Simulation summary

- tetragonal Cs2 H4 Mg1 (No. 139), -1.2% biaxial strain in the (100) plane: HISS calculated electronic band gap 4.48 eV
- orthorhombic Al1 B1 N1 P1 (No. 25), -1.2% uniaxial strain along [001]: PBEsol calculated electronic band gap 0.00 eV
- trigonal Al2 As3 B1 (No. 156): r2SCAN calculated electronic band gap 0.70 eV
- tetragonal As1 K1 O1 Sr2 (No. 123): HSE06 calculated electronic band gap 1.30 eV
- rhombohedral ordered Mg0.6Zn0.4O (No. 166): r²SCAN+D3(BJ) calculated electronic band gap 3.64 eV
- trigonal Al1 Ga2 P2 Sb1 (No. 156), at 1.5 GPa: HSE06 calculated electronic band gap 0.61 eV
- FeSi-type RuGe: B3PW91 (remark: doubtful) calculated electronic band gap 0.99 eV [experiment: band gap 0.15 eV (B20 cubic, ceramic, electrical resistivity)]
- trigonal Ba1 Ga1 Si1 Sr1 Zn2 (No. 156), on the lattice of BaSrZn2SiSn: HSE06 calculated electronic band gap 0.00 eV
- delafossite CuAlO2 (R-3m): HSE06 calculated electronic band gap 3.49 eV
- orthorhombic Al1 As1 Ga1 N1 (No. 31), on the lattice of GaAlNP: vdW-DF-C09 calculated electronic band gap 0.00 eV
- monoclinic As3 Ba4 P1 Zn2 (No. 8): EV93 calculated electronic band gap 1.03 eV
- TiRuTe (F-43m), on the lattice of ZrRuTe: evGW0@r²SCAN calculated electronic band gap 0.65 eV
- rhombohedral Rh1 W4 (No. 166), on the lattice of Nb4Rh: HSE12s calculated electronic band gap 0.00 eV
- tetragonal Cd1 Cs1 Li1 S2 (No. 119): r2SCAN calculated electronic band gap 2.68 eV
- monoclinic Cr1 La2 Mo1 O8 (No. 5): AM05 calculated electronic band gap 0.00 eV
- Ba2Mn2FeCoP4 (C222): HSEsol+SOC calculated electronic band gap 0.00 eV